DFT results

[r2SCAN] cubic spinel zinc gallate, +3.6% uniaxial strain along [111], other dimensions held: calculated minimum direct band gap = 2.923 eV
[PBE] ScAl2N3 (scandium aluminum nitride) (Cmc2_1, no. 36): atomic volume = 11.7 Å3/atom
[HSE06@PBE] zinc-blende GaN (F-43m), +2.4% biaxial strain in the (001) plane: calculated E_g = 2.71 eV; vs expt.: unstrained GaN (zincblende, F-43m): band gap = 3.3 eV (0 K, direct)
[PET-OMAD-S (machine-learned potential)] CdSn2SSe2 (P3m1) (remark: without LO-TO splitting): highest phonon wavenumber at q = 0 (without LO–TO splitting) = 197 cm-1
[PBE] Ru3AuAlB7 (ruthenium gold aluminum boride) (Pm, no. 6), +1% biaxial strain in the (001) plane: mean density of states in a window of roughly ±0.4 eV centred on E_F = 0.286 states/eV per atom
[PBEsol] LaH2F (P6/mmm), -2% uniaxial strain along [11-20]: lowest optical phonon frequency at Γ (imaginary shown as negative) = 47.24 cm-1, one-third of the trace of the high-frequency dielectric tensor = 3.982
[PBE] Y3Sc2InN6 (yttrium scandium indium nitride) (P3m1, no. 156): atomic volume = 13.4 Å3/atom
[PBEsol] lithium persulfide (P6_3/mmc, no. 194): lowest optical phonon frequency at Γ (imaginary shown as negative) = 53.20 cm-1
[PBEsol] NdFeCoGe2 (neodymium iron cobalt germanide) (I-4m2, no. 119): formation energy from the elements = -0.56 eV atom⁻¹
[PBEsol0] ordered GaAs0.5Sb0.5 (P3m1, no. 156) (remark: doubtful: the run may have ended in a false, metastable or unconverged electronic or spin state): calculated E_g = 0.70 eV; vs expt.: GaAs0.5Sb0.5 (alloy, F-43m): band gap = 0.81 eV
[PBEsol] VBaO2S (Pmm2, no. 25), spins alternating (001) planes: calculated E_g = 0.00 eV
[TPSS] GeGaSb3Te7 (P3m1) (remark: doubtful: it includes the strain energy of another functional's geometry): formation energy from the elements = -0.13 eV atom⁻¹
[r2SCAN+D3(BJ)] 6H-silicon carbide (P6_3mc, no. 186), +1.5% uniaxial strain along [0001]: direction-averaged hole mass m_h (harmonic mean) = 0.672 mₑ; vs expt.: SiC (6H, P63mc): hole mass = 1 m_e (p-type, Hall measurements)
[PET-OMat-S (machine-learned potential)] Cr3MnSe4 (chromium manganese selenide) (P2/m, no. 10) (remark: not the ground state): B_0 = 44 GPa
[SevenNet-l3i5 (machine-learned potential)] Mg2AuCu3 (R-3m): atomic volume = 15.6 Å3/atom
[r2SCAN] SrAlGe (strontium aluminum germanide) (P-6m2, no. 187) (remark: without LO-TO splitting): highest phonon wavenumber at q = 0 (without LO–TO splitting) = 361 cm-1
[LDA] YAl3Sb4 (Pmm2): mean density of states in a window of roughly ±0.2 eV centred on E_F = 0.372 states/eV per atom
[PBE+U] Ba2LaMn4O8 (barium lanthanum manganese oxide) (Cmmm, no. 65): lattice parameter a = 4.154 Å, b-axis length = 28.00 Å, c = 4.034 Å
[r2SCAN+rVV10] CdI2-type hafnium diselenide, -3% biaxial strain in the (0001) plane, other dimensions held: strain energy per atom = 23.71 meV atom⁻¹, average in-plane stress (tensile positive) = -5.250 GPa
[SevenNet-l3i5 (machine-learned potential)] silver metagermanate (Cmc2_1, no. 36) (remark: without LO-TO splitting): highest phonon wavenumber at q = 0 (without LO–TO splitting) = 722 cm-1
[PBE+U] Mg2EuYNi8 (R3m): lattice parameter a = 4.974 Å, c = 24.37 Å
[MACE-MPA-0 (machine-learned potential)] ordered Mg0.5Zn0.5O (P3m1, no. 156): atomic volume = 12.3 Å3/atom
[SevenNet-l3i5 (machine-learned potential)] ordered Si0.5Ge0.5 (R-3m, no. 166), +2% biaxial strain in the (0001) plane: strain energy per atom = 8.616 meV atom⁻¹, average in-plane stress (tensile positive) = 3.059 GPa
[rev-vdW-DF2] Pb3SnO4 (lead tin oxide) (Pm, no. 6): lattice parameter a = 5.574 Å, b-axis length = 4.675 Å, c = 5.914 Å, mass per unit volume = 8.701 g/cm³, average nearest-neighbor distance ⟨d_NN⟩ = 2.217 Å, conventional-cell β = 95.12 degrees
[r2SCAN] cadmium telluride, -1% uniaxial strain along [001]: mass per unit volume = 5.663 g/cm³, average nearest-neighbor distance ⟨d_NN⟩ = 2.838 Å, d_min(Cd–first shell) = 2.838 Å, longest Cd bond length in the first coordination shell = 2.838 Å, mean lateral strain ε_lat = 0.407 %; vs expt.: unstrained CdTe (cubic, F-43m): density = 5.86 g/cm³
[r2SCAN] ordered Hf0.8Ti0.2C (Immm, no. 71), +1.6% biaxial strain in the (100) plane: lattice parameter a = 3.218 Å, b-axis length = 4.658 Å, c = 16.45 Å, mass per unit volume = 11.07 g/cm³, average nearest-neighbor distance ⟨d_NN⟩ = 2.289 Å, d_min(Hf–first shell) = 2.281 Å
[PBE+D3(BJ)] Ge4S5Se3 (P1), at 4 GPa: atomic volume = 18.7 Å3/atom
[r2SCAN] Pt2Al3 (P-3m1), at 10 GPa: lattice parameter a = 4.133 Å, c = 5.107 Å, mass per unit volume = 10.35 g/cm³, average nearest-neighbor distance ⟨d_NN⟩ = 2.467 Å, d_min(Al–first shell) = 2.451 Å, longest Al bond length in the first coordination shell = 2.994 Å; vs expt.: Pt2Al3 (Ni2Al3 type, P-3m1) at ambient pressure: a = 4.207, c = 5.173 Å (powder XRD with LaB6 standard); Pt2Al3 (phase not stated) at ambient pressure: density = 9.862 g/cm³ (phase stable below 1794 K, X-ray)
[PBE0@PBE] GeSi3O8 (Cmmm): calculated minimum direct band gap = 6.699 eV
[MEAM (force field)] intermetallic MnFeNi6 (P4/mmm, no. 123), +2.4% biaxial strain in the (110) plane: strain energy per atom = 12.98 meV atom⁻¹, average in-plane stress (tensile positive) = 7.465 GPa
[HSE03] cubic indium(III) nitride, at 3 GPa: calculated minimum direct band gap = 0.288 eV; vs expt.: InN (zincblende, F-43m) at ambient pressure: band gap = 0.61 eV (direct)
[PBE+D3(BJ)] ordered Hg0.5Cd0.5S (P4/mmm, no. 123): mean density of states in a window of roughly ±0.2 eV centred on E_F = 0.249 states/eV per atom, mean carrier speed at the Fermi energy = 5.215 10⁵ m/s